Q: What does DFT (PBEsol) give for HfZrCN (P2/m) (initially P2/m, polymorph 2)?
A: The mean atomic volume is 12.0 A^3/atom.

Task: estimate the DFT (PBE) result for Ti6CN5 (C2/m) (+2.25% biaxial strain in the (100) plane).
Answer: mean atomic volume 10.0 A^3/atom

Task: estimate the DFT (PBEsol) result for platinum lead silicide (PtPbSi) (F-43m).
Answer: mean atomic volume 20.8 A^3/atom

Q: What does PET-MAD-S 1.6 (machine-learned potential) give for B2 CoAl (+1.5% [001] uniaxial strain)?
A: The mean atomic volume is 11.3 A^3/atom.

Q: What does DFT (PBEsol) give for SiGe (Cm)?
A: The mean atomic volume is 21.5 A^3/atom.

Task: estimate the DFT (PBEsol) result for HfSi3C2Ge2 (Cm).
Answer: mean atomic volume 14.5 A^3/atom

Task: estimate the SevenNet-l3i5+D3(BJ) (machine-learned potential) result for GeSSe (P3m1) (-1.6% biaxial strain in the (0001) plane).
Answer: mean atomic volume 19.9 A^3/atom

Task: estimate the DFT (PBE) result for indium gallium aluminum antimonide (InGa2AlSb4) (Cm) (+1.5% [100] uniaxial strain).
Answer: mean atomic volume 31.9 A^3/atom

Q: What does PBE+U give for La2FeCoO6 (P21/c)?
A: The mean atomic volume is 12.3 A^3/atom.

Q: What does PET-OMat-S (machine-learned potential) give for calcium gold arsenide (CaAuAs) (P6_3/mmc) ((10-10)-plane biaxial strain: +2%)?
A: The mean atomic volume is 23.6 A^3/atom.

Task: estimate the r2SCAN meta-GGA result for Ni2SnBi (P-6m2).
Answer: mean atomic volume 18.0 A^3/atom

Q: What does DFT (PBEsol) give for nickel cobalt sulfide (NiCo2S4) (Fd-3m) ((001)-plane biaxial strain: +0.75%)?
A: The mean atomic volume is 14.0 A^3/atom.

Q: What does optB88-vdW give for Al3B5N4As4 (Cm)?
A: The mean atomic volume is 14.3 A^3/atom.

Q: What does DFT (PBEsol) give for pyrite-type ZnSe2 (Pa-3)?
A: The mean atomic volume is 20.3 A^3/atom.

Q: What does DFT (PBEsol) give for manganese titanium oxide (Mn2TiO4) (Fd-3m) (at 10 GPa)?
A: The mean atomic volume is 10.6 A^3/atom.
Experimentally, Mn2TiO4 (Fd-3m) at ambient pressure has a volume of 11.67 Å³/atom (diffraction).

Q: What does SevenNet-l3i5 (machine-learned potential) give for FePtCo6 (P4/mmm)?
A: The mean atomic volume is 11.6 A^3/atom.